Computed values

With PET-OMat-S (machine-learned potential), we obtain for TaHf₂Si₂ (No. 127) an elastic stiffness constant C44 of 122.8 GPa, a Poisson's ratio (Hill) of 0.238, an aggregate compressional wave velocity VP of 5.184 km/s, a transverse sound velocity vt of the polycrystalline aggregate of 3.040 km/s and an elastic-constant Debye temperature TD of 388.1 K.
Calculations on Ni₇Ca₃Si₂ (No. 166) with MACE-MPA-0 (machine-learned potential) yield an elastic stiffness constant C44 of 41.08 GPa, a Poisson's ratio (Hill) of 0.293, an aggregate compressional wave velocity VP of 5.162 km/s, a transverse sound velocity vt of the polycrystalline aggregate of 2.791 km/s and an elastic-constant Debye temperature TD of 376.2 K.
Calculations on KSrBi (P4/nmm) with DFT-r2SCAN yield an elastic stiffness constant C44 of 3.52 GPa, a Poisson's ratio (Hill) of 0.315, an aggregate compressional wave velocity VP of 2.420 km/s, a transverse sound velocity vt of the polycrystalline aggregate of 1.257 km/s and an elastic-constant Debye temperature TD of 116.8 K.
Calculations on CuNi₂Ge₄ (No. 166) with SevenNet-0 (machine-learned potential) yield an elastic stiffness constant C44 of 12.71 GPa, a Poisson's ratio (Hill) of 0.433, an aggregate compressional wave velocity VP of 4.057 km/s, a transverse sound velocity vt of the polycrystalline aggregate of 1.390 km/s and an elastic-constant Debye temperature TD of 189.7 K.
With PET-OMat-S (machine-learned potential), we obtain for FeCoPd2 (I4/mmm) an elastic stiffness constant C44 of 100.7 GPa, a Poisson's ratio (Hill) of 0.281, an aggregate compressional wave velocity VP of 4.997 km/s, a transverse sound velocity vt of the polycrystalline aggregate of 2.757 km/s and an elastic-constant Debye temperature TD of 383.7 K.
With DFT-PBEsol, we obtain for MoNb₂Ti (No. 216) an elastic stiffness constant C44 of 23.41 GPa, a Poisson's ratio (Hill) of 0.414, an aggregate compressional wave velocity VP of 5.246 km/s, a transverse sound velocity vt of the polycrystalline aggregate of 2.004 km/s and an elastic-constant Debye temperature TD of 266.3 K. When MoNb2Ti (alloy, Im-3m) is measured, the Debye temperature is 322 K (calorimetric, T^3 term of low-temperature heat capacity).
Calculations on AgSr₄ (No. 87) with PET-OMat-S (machine-learned potential) yield an elastic stiffness constant C44 of 6.20 GPa, a Poisson's ratio (Hill) of 0.315, an aggregate compressional wave velocity VP of 2.628 km/s, a transverse sound velocity vt of the polycrystalline aggregate of 1.367 km/s and an elastic-constant Debye temperature TD of 128.0 K.
Calculations on InAgAuCa (No. 216) with SG4 yield an elastic stiffness constant C44 of 33.29 GPa, a Poisson's ratio (Hill) of 0.361, an aggregate compressional wave velocity VP of 3.319 km/s, a transverse sound velocity vt of the polycrystalline aggregate of 1.548 km/s and an elastic-constant Debye temperature TD of 189.1 K.
With PET-OMat-S (machine-learned potential), we obtain for K2PdNiH6 (P-3m1) an elastic stiffness constant C44 of 6.30 GPa and a Poisson's ratio (Hill) of 0.276.
With MEAM (force field), we obtain for Mn₄Cr₃ (No. 139) an elastic stiffness constant C44 of 86.33 GPa, a Poisson's ratio (Hill) of 0.313, an aggregate compressional wave velocity VP of 5.728 km/s, a transverse sound velocity vt of the polycrystalline aggregate of 2.987 km/s and an elastic-constant Debye temperature TD of 431.7 K.
Calculations on IrRbTe₂ (No. 166) with PET-OMAD-S (machine-learned potential) yield an elastic stiffness constant C44 of 16.52 GPa, a Poisson's ratio (Hill) of 0.306, an aggregate compressional wave velocity VP of 3.142 km/s, a transverse sound velocity vt of the polycrystalline aggregate of 1.660 km/s and an elastic-constant Debye temperature TD of 180.4 K.
Calculations on NiFeHf₆ (No. 139) with PET-OMat-S (machine-learned potential) yield an elastic stiffness constant C44 of 54.60 GPa, a Poisson's ratio (Hill) of 0.313, an aggregate compressional wave velocity VP of 3.750 km/s, a transverse sound velocity vt of the polycrystalline aggregate of 1.957 km/s and an elastic-constant Debye temperature TD of 244.9 K.
Calculations on Hg₃BeTe₄ (No. 121) with DFT-PBEsol yield an elastic stiffness constant C44 of 25.14 GPa, a Poisson's ratio (Hill) of 0.325, an aggregate compressional wave velocity VP of 3.048 km/s, a transverse sound velocity vt of the polycrystalline aggregate of 1.552 km/s and an elastic-constant Debye temperature TD of 165.1 K.
Calculations on WNb₈ (No. 139) with PET-OMAD-S (machine-learned potential) yield an elastic stiffness constant C44 of 22.90 GPa, a Poisson's ratio (Hill) of 0.413, an aggregate compressional wave velocity VP of 4.480 km/s, a transverse sound velocity vt of the polycrystalline aggregate of 1.722 km/s and an elastic-constant Debye temperature TD of 224.7 K.
With PET-OMat-S (machine-learned potential), we obtain for Nb4C5 (I4/m) an elastic stiffness constant C44 of 121.8 GPa, a highest Gamma-point phonon wavenumber of the calculated cell of 660.5 cm⁻¹, a Poisson's ratio (Hill) of 0.240, an aggregate compressional wave velocity VP of 8.151 km/s, a transverse sound velocity vt of the polycrystalline aggregate of 4.768 km/s and an elastic-constant Debye temperature TD of 682.4 K.
With SevenNet-l3i5 (machine-learned potential), we obtain for Ni₆MnSb (No. 187) (remark: not the ground state) an elastic stiffness constant C44 of 39.53 GPa and a Poisson's ratio (Hill) of 0.375.